Simulation summary

Crystal, Symmetry, System, Theory, Remark, Result, expt.
sodalite-type Ca₄Al₆O₁₃, -, "S(O) center (3-fold site), 3.85% S doping", HSE, -, calculated max. energy gap near EF 4.863 eV; calculated energy gap between occupied and unoccupied states 4.863 eV, -
chalcopyrite ZnSnAs₂, -, "Ta(Zn) center, 10% Ta doping", HSE12s, doubtful, calculated max. energy gap near EF 0.585 eV, "undoped ZnSnAs2 (I-42d): band gap = 0.7 eV (polycrystal, thermal gap from Arrhenius slope of high-temperature conductivity)"
Na₃AuO₂, P4₂/mnm, "Mg(Au) center, 1 of 8 replaced", r2SCANh, -, calculated max. energy gap near EF 1.366 eV; calculated energy gap between occupied and unoccupied states 0.876 eV; net spin magnetisation per cell 1 μB; max. atomic spin moment ms 0.041 μB, -
CdGe₂O₅, P-1, -, GW (G0W0 from r2SCAN), -, calculated max. energy gap near EF 3.810 eV; calculated energy gap between occupied and unoccupied states 3.810 eV, -
LaH₂Cl, -, "Vac(H) (q = 0) center (6-fold site) in a sheet, supercell size: 72 atoms", HSE, -, calculated max. energy gap near EF 1.699 eV; calculated energy gap between occupied and unoccupied states 1.295 eV; net spin magnetisation per cell 1 μB; max. atomic spin moment ms 0.054 μB, -
CsAlTe₂, C2/c, -, PBE0-1/3, -, calculated max. energy gap near EF 4.046 eV; calculated energy gap between occupied and unoccupied states 4.046 eV, -
K₂SrSnBr₆, R3, -, HSE, -, calculated max. energy gap near EF 4.170 eV; calculated energy gap between occupied and unoccupied states 4.170 eV, -
In3Ga3Al2P8, Pmm2, "neutral Al-on-In antisite (site 2 of 2), 64-atom cell", r2SCAN+D3(BJ), -, calculated max. energy gap near EF 1.802 eV; calculated energy gap between occupied and unoccupied states 1.802 eV, -